Sc₂SnO₅ (No. 60), non-spin-polarized by DFT (r2SCAN) -> volume 13.3 Å³ per atom
LaPtPO (No. 194) by r2SCAN+rVV10 -> formation energy -2.00 eV per atom
CoNi₆Ga (No. 123) by DFT (r2SCAN) -> shear modulus 98 GPa, Young's modulus 254 GPa
α-PbO2-type titanium(IV) oxide by hybrid DFT (HSE06) -> calculated least direct gap 4.25 eV [expt.: TiO2 (anatase, I41/amd): smallest direct gap 3.98 eV (experiment quoted from earlier work)]
Mg₄Ni₂SiO₈ (No. 139) by r2SCAN+U -> shear modulus 116 GPa, Young's modulus 285 GPa
Bi2FeTe5 (Pm) by r2SCAN+rVV10 -> volume 35.0 Å³ per atom
NiNbN2 (R-3m) by DFT-PBEsol -> density 6.25 g/cm³, states at Fermi level 0.91 per eV per atom
TbZrVO₆ (No. 15) by DFT (r2SCAN) (remark: 4f moments left out) -> net magnetic moment 0.00 μB per atom
Sr₂RuO₅ (No. 15) by DFT (r2SCAN) -> net magnetic moment 0.00 μB per atom
Ba₃Ca₂O₅ (No. 143) by DFT (r2SCAN) -> volume 18.6 Å³ per atom
Ti₃Fe₂Rh₃Sn₃ (No. 156) by DFT-PBEsol -> largest atomic moment 1.23 μB, magnetisation 0.00 T, size of the spin polarisation at Fermi level 0.00 %, lead of parallel spins over the best other order -18 meV per magnetic atom
Cs₈AuTl₅In₆ (No. 167) by r2SCAN+rVV10 -> density 5.71 g/cm³, cohesive energy 2.14 eV/atom
LiCuMnSnO₄ (No. 82) by r2SCAN+U (remark: the magnetic order is undecided) -> largest atomic moment 4.05 μB, magnetisation 0.57 T, size of the spin polarisation at Fermi level 100 %, lead of parallel spins over the best other order 0.0 meV per magnetic atom
ZrNbAl (No. 194) by PET-MAD, harmonic, on a structure that the potential relaxed and DFT didn't -> lowest optical phonon at Γ (negative if imaginary) by a learned potential 88 cm⁻¹, highest phonon at Γ without the LO shift by a learned potential 357 cm⁻¹, lowest phonon among the waves that double the cell (negative if imaginary) by a learned potential 73 cm⁻¹, most imaginary phonon (negative, or 0 if there is none) by a learned potential 0 cm⁻¹, top of the phonon spectrum by a learned potential 357 cm⁻¹, mean phonon frequency by a learned potential 202 cm⁻¹
GeSb₂Se₅ (No. 62) by r2SCAN+rVV10 -> formation energy -0.28 eV per atom
HfWO₅ (No. 62) by r2SCAN+rVV10 -> net magnetic moment 0.00 μB per atom
MgCoPdO₃ (No. 160) by r2SCAN+U -> density 6.45 g/cm³, energy above competing phases 131 meV/atom, states at Fermi level 0.08 per eV per atom
Sc₇Pd₃H₈ (No. 123), element: H by r2SCAN, harmonic -> root-mean-square displacement of H along one axis at 298 K by r2SCAN 0.132 Å
PtGa₂ (No. 85) by DFT (r2SCAN) -> formation energy -0.56 eV per atom
CuFeO₂ (copper(I) ferrite) (No. 33) by r2SCAN+U -> bulk modulus 124 GPa [expt.: CuFeO2 (R-3m): bulk modulus 148 GPa (powder, high-pressure X-ray diffraction)]
Hf₂Zr₂CN₃ (No. 166) by DFT (r2SCAN) -> volume 12.1 Å³ per atom
LaAu₂InO₄ (No. 60) by DFT (r2SCAN) -> density 8.72 g/cm³, energy above competing phases 116 meV/atom, cohesive energy 4.79 eV/atom
Co₃Cu₅ (No. 166) by r2SCAN+DMFT at 600 K with a fixed double counting -> magnetic ions' share of the states at the poorer edge of the gap by DMFT, taken as 0 if there is no gap or a wide band sets it 0.00 %
GeSb2Se7 (P-1) by r2SCAN+rVV10 -> calculated least direct gap 0.96 eV
Ru₃Rh (No. 194) by DFT-PBEsol -> net magnetic moment 0.00 μB per atom
Zn₃NiS₅ (No. 31) by r2SCAN+rVV10 -> formation energy -0.76 eV per atom
Na2Cu3O4 (Pnma) by DFT (r2SCAN) -> formation energy -1.06 eV per atom
LiMn₄Ir₂Pt₅ (No. 123) by DFT (r2SCAN) -> largest atomic moment 3.78 μB, magnetisation 0.00 T, size of the spin polarisation at Fermi level 0.00 %, lead of parallel spins over the best other order -208 meV per magnetic atom
Cu₂Hg₂O₅ (No. 1) by r2SCAN+rVV10 -> formation energy -0.54 eV per atom
SrMnO2(SO4) (P-1) by r2SCAN+U (remark: the magnetic order is undecided) -> largest atomic moment 2.51 μB, magnetisation 0.00 T, lead of parallel spins over the best other order -11 meV per magnetic atom
Mg₃VO₄ (No. 166) by r2SCAN+U -> gain of a spin spiral over the lowest collinear order 10.0 meV per magnetic atom, twist of the spin spiral 403 ° per nm, period of the spin spiral 9 Å, angle from collinear of the spiral's nearest spins that turn 60 °
CaAlO₂ (No. 88) by DFT (r2SCAN) -> formation energy -2.75 eV per atom